Calculated properties

Crystal & Symmetry & Case & Functional & Remark & Result & experiment \\
\hline
monoclinic MgSnPbAs$_{2}$ & Cm, #8 & - & AM05 & - & average DOS within approximately ±0.4 eV of the Fermi level 0.275 states/eV per atom & - \\
orthorhombic ordered Sn$_{0.25}$Si$_{0.75}$ & Pmmn, #59 & - & HSE06 & - & lowest optical-branch frequency at the BZ center (negative for an imaginary mode) 76.18 cm^-1 & - \\
tetragonal Ba$_{3}$Ti$_{2}$S$_{7}$ & I4/mmm, #139 & at 1 GPa & optB88-vdW & - & volume per atom 24 A^3/atom & - \\
tetragonal TaNb$_{2}$Mo$_{3}$ & P4/mmm, #123 & - & r2SCAN & - & average DOS within approximately ±0.2 eV of the Fermi level 0.598 states/eV per atom; directionally averaged bare plasma frequency 7.809 eV; free-carrier plasma energy in the ab plane 8.030 eV; Drude ħω_p (c-axis component) 7.348 eV; direction-averaged ρλ 7.117 10⁻¹⁶ Ω m²; basal-plane ρλ 6.780 10⁻¹⁶ Ω m² & - \\
orthorhombic LuSc$_{2}$In$_{2}$N$_{5}$ & Imm2, #44 & - & r2SCAN & - & m$_{e}$* 0.84 mₑ & - \\
Ga2Te3 & Cc & - & PBEsol & - & bulk elastic modulus 27 GPa & - \\
rhombohedral V$_{2}$AlC & R$\bar{3}$m, #166 & - & PET-OMat-S (machine-learned potential) & - & C44 47.06 GPa; Hill-averaged Poisson ratio 0.284; polycrystalline P-wave velocity 7.304 km/s; polycrystalline transverse sound velocity 4.010 km/s; θ$_{D}$ from elastic constants 577.4 K & V2AlC (211 MAX phase, P63/mmc): Poisson's ratio = 0.2, Debye temperature = 681 K (calorimetric); V2AlC (P63/mmc): longitudinal speed of sound = 7.989 km/s (polycrystal, ultrasonic speeds of sound), transverse speed of sound = 4.91 km/s (by ultrasonic pulse echo, on a polycrystal) \\
monoclinic Ba$_{4}$Tl$_{3}$InBi$_{4}$ & Cm, #8 & - & LDA & doubtful: it includes the strain energy of another functional's geometry & heat of formation -0.6 eV atom⁻¹ & - \\
orthorhombic NbZrW & Imma, #74 & on the lattice of NbVW & r2SCAN+SOC & - & average DOS within approximately ±0.2 eV of the Fermi level 0.724 states/eV per atom & - \\
tetragonal MnBeZn$_{2}$O$_{4}$ & I$\bar{4}$2m, #121 & - & r2SCAN & - & m$_{e}$* 0.27 mₑ & - \\
rhombohedral BN & R3m, #160 & - & PBEsol & - & volume per atom 6 A^3/atom & BN (F-43m): volume = 5.91 Å³/atom (diffraction) \\
monoclinic AlGa$_{2}$PO$_{7}$ & Cm, #8 & - & LDA & - & m$_{e}$* 0.39 mₑ & - \\
orthorhombic In$_{2}$TlAl$_{2}$Sb$_{5}$ & Imm2, #44 & at 3 GPa & PET-OMat-S (machine-learned potential) & - & lowest optical-branch frequency at the BZ center (negative for an imaginary mode) 16.48 cm^-1 & - \\
hexagonal AuZn$_{5}$ & P$\bar{6}$2m, #189 & -0.5% biaxial strain in the (0001) plane & MACE-MPA-0 (machine-learned potential) & - & volume per atom 15 A^3/atom & - \\
Fe2AlSi & P4/mmm & -2.4% biaxial strain in the (100) plane & LDA & - & calculated electronic band gap 0.0 eV & - \\
tetragonal CaCdBi & I4/mmm, #139 & - & TPSS & - & average DOS within approximately ±0.2 eV of the Fermi level 0.249 states/eV per atom & - \\
tetragonal K$_{5}$AuO$_{2}$Te & P4/mmm, #123 & - & PBEsol & - & direction-averaged n(0) 1.845 & - \\
triclinic Hg$_{3}$As$_{2}$I$_{2}$ & P$\bar{1}$, #2 & - & rVV10 & doubtful: it relaxed to a cell whose proportions differ from the given one's by over 8%; without LO-TO splitting & maximum zone-center phonon frequency (no LO-TO splitting) 208 cm^-1 & - \\
Hf2SbS & R3m & - & PBEsol & - & electrical resistivity at 300 K 39 uOhm cm & - \\
tetragonal ordered TiPtSn$_{0.5}$Si$_{0.5}$ & P$\bar{4}$m2, #115 & - & LAK & - & calculated minimum direct energy gap 1.025 eV & - \\
tetragonal ordered Cd$_{0.5}$Hg$_{0.5}$Se & I$\bar{4}$2d, #122 & - & PBEsol & without LO-TO splitting & maximum zone-center phonon frequency (no LO-TO splitting) 188 cm^-1 & - \\
RbAg2H3 & Immm & - & HSE06 & - & calculated electronic band gap 2.0 eV & - \\
C2I4S2 & P21/c & - & rVV10 & - & directional harmonic mean hole mass ⟨1/m$_{h}$*⟩⁻¹ 0.668 mₑ & - \\
trigonal GeZr$_{2}$C$_{3}$ & P3m1, #156 & - & PBEsol & - & bulk elastic modulus 151 GPa & - \\
orthorhombic Cs$_{2}$InAs & Amm2, #38 & - & PBEsol+D3(BJ) & - & volume per atom 39 A^3/atom & - \\
trigonal Sn$_{3}$ZrS$_{7}$Te & P3m1, #156 & - & BEEF-vdW & doubtful: it relaxed to a cell whose proportions differ from the given one's by over 8% & volume per atom 26 A^3/atom & - \\
GaCu3 & Pm-3m & - & PBEsol & - & average DOS within approximately ±0.2 eV of the Fermi level 0.289 states/eV per atom; Fermi-surface average of v$_{F}$ 10.93 10⁵ m/s & - \\
rhombohedral Sc$_{2}$InC & R$\bar{3}$m, #166 & - & HISS & - & volume per atom 18 A^3/atom & - \\
orthorhombic ordered In$_{0.5}$Al$_{0.5}$P$_{0.5}$Sb$_{0.5}$ & Pmm2, #25 & at 1 GPa & B3PW91 & - & calculated electronic band gap 1.3 eV & - \\
Fe2Pd4CuPt & Cmmm & - & HSE06 & - & lowest optical-branch frequency at the BZ center (negative for an imaginary mode) 48.56 cm^-1 & - \\
monoclinic Mg$_{2}$Hg$_{4}$Se$_{5}$S & Cm, #8 & - & rSCAN & - & directional harmonic mean hole mass ⟨1/m$_{h}$*⟩⁻¹ 0.171 mₑ & - \\
triclinic CuInSiTe$_{3}$Se & P1, #1 & - & SCAN+rVV10 & doubtful: it includes the strain energy of another functional's geometry & heat of formation -0.2 eV atom⁻¹ & - \\